Computed values

| Formula | Space group | System | Theory | Remark | Net magnetic moment [μB/atom] | measured |
|---|---|---|---|---|---|---|
| Fe2RhCo | P4/mmm, no. 123 | sheared by +3.38% between the [100] and [001] axes | PW91 | - | 2.11 | - |
| ZrFe6Ge6 | P6/mmm, no. 191 | AFM, alternating (0001) planes | PBE | - | 0.00 | - |
| gamma′-tetracobalt nitride | - | using the Mn4N cell parameters | LDA | - | 1.21 | - |
| Pt4CoAl3 | P3m1 | on the lattice of Rh4CoAl3 | PBE | - | 0.12 | - |
| Ba2RuTaO6 | P4/mmm, no. 123 | +3% isotropic strain within the (001) plane | HSE06 | - | 0.10 | - |
| hcp thulium | - | - | LDA | - | 1.13 | saturation moment per atom = 7.14 μB |
| MnFeNi6 | P4/mmm | +1.5% biaxial strain in the (001) plane, other dimensions held | PBE | - | 1.25 | - |
| Ni7Pd | Fm-3m, no. 225 | - | PBEsol | - | 0.60 | - |
| L12 Fe3Ni | - | using the Fe3Ga cell parameters | WC | - | 2.09 | - |
| SrBaRu2O6 | Fm-3m, no. 225 | -4.5% isotropic strain within the (001) plane | PBEsol | - | 0.00 | - |
| CdCl2-type cobaltous chloride | - | - | LDA+U | - | 1.00 | - |
| B2 MnZn | - | -2.4% isotropic strain within the (001) plane | PBE | - | 0.00 | - |
| RbFeGaF6 | Imma | - | PBE+U | - | 0.00 | - |
| Bi2FeAlO6 | C2/m, no. 12 | at a pressure of 8 GPa | PBE+U | doubtful: the result may owe much to the strain of another method's geometry | 0.50 | - |
| LuCr4Mn3O12 | Im-3, no. 204 | - | PBE+U | - | 1.20 | - |
| CoFe3B2 | Fmm2, no. 42 | - | PBE | - | 1.12 | - |
| VCuCl2F | C2/m, no. 12 | - | HSE06 | - | 0.00 | - |
| lanthanum iron oxide | Pm-3m, no. 221 | at a pressure of 3 GPa | WC | - | 0.59 | LaFeO3 (orthorhombic perovskite, Pnma) at ambient pressure: saturation moment per atom = 0.0088 μB (single crystal, in a saturating field, weak ferromagnetic moment of canted antiferromagnet) |
| CaNi4O8 | R-3m, no. 166 | - | revPBE | - | 0.14 | - |
| NiO | Fm-3m | +2% biaxial strain in the (001) plane | PBE | not the ground state | 0.88 | - |
| FeCoPtNi | Pmmm, no. 47 | +1.5% equibiaxial strain in (001), other strain components zero | PBE | - | 1.46 | unstrained Fe0.25Co0.25Ni0.25Pt0.25 (alloy, Fm-3m): saturation moment per atom = 1.464 μB (magnetization isotherm at 50 K) |
| MnFeB8 | P2/m, no. 10 | - | revPBE | - | 0.05 | - |
| siderite (FeCO3) | R-3c | - | PBE+U | not the ground state | 0.00 | - |
| VMnAs | P4/nmm, no. 129 | +2.25% isotropic strain within the (100) plane | MS2 | doubtful: the cells may differ in a second way, such as a distortion that only some of them made, so their differences needn't come from the stated change | 1.02 | - |
| Li6NiCl8 | Fm-3m, no. 225 | - | PBE | - | 0.13 | - |
| Fe3RhN | Pm-3m, no. 221 | -1.6% isotropic strain within the (111) plane | r2SCAN | - | 1.93 | unstrained Fe3RhN (Pm-3m): saturation moment per atom = 1.66 μB (powder, saturation magnetisation) |
| W3MoFe8 | P3m1, no. 156 | - | PBE | doubtful | 0.40 | - |
| PbVCrO4 | Pnma, no. 62 | - | r2SCAN | - | 0.71 | - |
| Ba2FeMoSe6 | I4/m, no. 87 | - | LDA | doubtful | 0.18 | - |
| CuFeSe2O8 | C2/m, no. 12 | - | r2SCAN | - | 0.00 | - |
| Cr3Te4 | - | two-dimensional structure | RPBE | - | 1.43 | - |
| TaNbMo2Co8 | P3m1 | +1% uniaxial strain along [1-100] | r2SCAN | doubtful | 1.22 | - |